Calculated properties

rigid-ion Morse (force field) run on Al2O3 (space group R3m), -1.5% biaxial strain in the (0001) plane finished: cell volume per atom = 8.6 Å³/atom; vs experiment: unstrained Al2O3 (R-3c): volume = 8.50 Å³/atom (diffraction)
DFT-r2SCAN run on BaSiN2 (space group I-42d) finished: cell volume per atom = 14.4 Å³/atom; vs experiment: BaSiN2 (Cmce): volume = 15.09 Å³/atom (150 K, diffraction)
PET-MAD-S 1.6 (machine-learned potential) run on Sn2ZrBa3O9 (space group P-3m1) finished: lowest Γ-point phonon frequency excluding acoustic modes (imaginary reported as negative) = 102.7 1/cm, mean phonon thermal conductivity κph at a temperature of 300 K = 8.411 W/mK, basal-plane (⊥ c) lattice thermal conductivity at T = 300 K = 8.376 W/mK, κL along the c axis at 300 K = 8.480 W/mK, average lattice thermal conductivity of the isotopically pure crystal at 300 K = 8.490 W/mK
MS0 run on Na2ZnSiTe4 (space group I-4) finished: formation energy per atom = -0.53 eV atom⁻¹
DFT-r2SCAN run on fluorite-type LaH2, +1% biaxial strain parallel to (110) finished: resistivity ρ at 300 K = 22.6 uOhm cm; vs experiment: unstrained LaH2 (Fm-3m): resistivity = 30 μΩ cm (295 K)
MACE-MPA-0 (machine-learned potential) run on Cu6SiO8 (space group F-43m) finished: lowest Γ-point phonon frequency excluding acoustic modes (imaginary reported as negative) = 27.99 1/cm
DFT-PBEsol run on Cd4SSe2Te (space group R3m), +2% biaxial strain parallel to (10-10) finished: lowest Γ-point phonon frequency excluding acoustic modes (imaginary reported as negative) = 24.70 1/cm
vdW-DF-C09 run on Cd3MgSeTe3 (space group R3m) finished: formation energy per atom = -0.50 eV atom⁻¹
PET-OMat-S (machine-learned potential) run on Rh3AsP (space group I212121), +2.4% biaxial strain in the (100) plane finished: cell volume per atom = 15.3 Å³/atom
DFT-r2SCAN run on InIr2Zr (space group Pmmm) finished: near-Fermi-level density of states (DOS, window half-width ≈ 0.2 eV) = 0.255 states/eV per atom, mean Fermi velocity ⟨vF⟩ = 7.485 10⁵ m/s, Drude ħω_p (rms average over x, y and z) = 5.081 eV, bulk resistivity × MFP, directional mean = 16.20 10⁻¹⁶ Ω m²
DFT-r2SCAN run on AlAgZr (space group P-6m2), [0001] axis strained uniaxially by -0.75% finished: theoretical band gap = 0.00 eV
DFT-PBEsol run on ReSrGe (space group P4/nmm) finished: near-Fermi-level density of states (DOS, window half-width ≈ 0.2 eV) = 1.082 states/eV per atom
DFT-r2SCAN run on NiHfC (space group P-62m) (remark: doubtful: the average over energy may be far from the value at the Fermi level itself, and can even change the other way) finished: near-Fermi-level density of states (DOS, window half-width ≈ 0.2 eV) = 0.243 states/eV per atom
DD-r²SCANH run on CuPS3 (space group P42/mnm), [001] axis strained uniaxially by +2.4% finished: theoretical minimum vertical band gap = 2.511 eV; vs experiment: unstrained CuPS3 (P42/mnm): band gap = 2.2 eV (298 K, UV-vis diffuse reflectance)
rVV10 run on ZrSn2S4Se2 (space group P3m1) finished: theoretical minimum vertical band gap = 0.895 eV
vdW-DF3-opt1 run on InCuSr2O3S (space group P4/nmm) finished: cell volume per atom = 15.9 Å³/atom